tantalum nitride (P6₃/mmc) by LDA -> V/N 10.4 Å³ per atom [observed: volume 9.89 Å³/atom (diffraction)]
ordered Sn₀.₂₅Ge₀.₇₅ (P6̄m2), +1% (0001) biaxial strain by r2SCAN -> out-of-plane strain ε⊥ for the (0001) orientation -0.423 %
Sr₂TiSnO₆ (P4/mmm), P4/mmm ordering, 33% unlike pairs by r2SCAN0 (remark: doubtful: it includes the strain energy of another functional's geometry) -> ΔE relative to the Fm3̄m configuration 10.22 meV atom⁻¹
TiW₂Ta₂ (Cm), uniaxial ε_[001] = -3.6%, ε⊥ = 0 by PET-OMat-S (machine-learned potential) -> total energy per atom referenced to zero strain 20.06 meV atom⁻¹, uniaxial stress σ (positive in tension) -11.03 GPa
ordered Si₀.₆₂₅Ge₀.₃₇₅ (P4̄3m), -2% (110) biaxial strain by GFN1-xTB (tight binding) -> total energy per atom referenced to zero strain 8.965 meV atom⁻¹, average in-plane normal stress (+ tensile, − compressive) -3.152 GPa
HfZr2CN2 (P-3m1) by PET-OMat-S (machine-learned potential) -> Hill shear modulus 148.3 GPa, polycrystalline Young's modulus (Hill) 365.9 GPa, C11 426.9 GPa, C12 128.4 GPa, C13 138.9 GPa, C33 393.5 GPa
CuCo₂AlO₄ (C2/m), pressure: 12 GPa by PBE -> unit cell dimension a 11.58 angstrom, b lattice parameter 2.807 angstrom, lattice parameter c 4.834 angstrom, crystal density 5.812 g/cm3, mean nearest-neighbour distance 1.873 angstrom, shortest Cu–neighbor distance in the first coordination shell 1.884 angstrom
ordered Zr₀.₅Ti₀.₅O₂ (Pmn2₁), under biaxial strain of +2% in the (001) plane, other dimensions fixed by PBEsol -> mean nearest-neighbour distance 1.909 angstrom, shortest O–neighbor distance in the first coordination shell 1.813 angstrom, longest O–neighbour distance in the first coordination sphere 2.098 angstrom
BeCd₃O₄ (I4̄2m) by PET-OMat-S (machine-learned potential) -> bulk modulus K 113 GPa
SnSi9 (Cm) by GFN1-xTB (tight binding) (remark: doubtful) -> electron effective mass m* 0.44 mₑ
LiIn3 (Pm-3m) by PBEsol -> V/N 22.4 Å³ per atom
AlB3N4 (P-6m2), at 6 GPa by LDA -> V/N 9.2 Å³ per atom